compound & symmetry & system & experiment & theory & computed E_gap [eV] \\
\hline
CsPbCl3 (caesium lead chloride) & Pnma & - & - & HSE & 4.24 \\
RbF3 & Pa-3 & no spin & - & r²SCAN & 2.95 \\
BeMn4Se5 & I-4 & - & - & HSE & 3.14 \\
LuYF6 & P-3 & - & - & r²SCAN & 8.77 \\
RbCo2TaS4 & Cm & - & - & r2SCAN+rVV10 & 1.15 \\
KAg2VS4 & Ama2 & - & - & HSE & 1.90 \\
Hf2SiO6 & I-42m & - & - & PBE0 & 5.54 \\
In2BiPo2 & P-3m1 & - & - & HSE & 0.00 \\
CoBO3 & R-3c & - & - & HSE & 3.27 \\
Li3LaAs2 & P-3m1 & - & - & HSE & 0.85 \\
AgBiOSe & P4/nmm & - & band gap 0.96 eV (powder, optical characterization) & HSE & 1.18 \\
Ca2CoTcO5 & Pnma & - & - & r²SCAN & 0.62 \\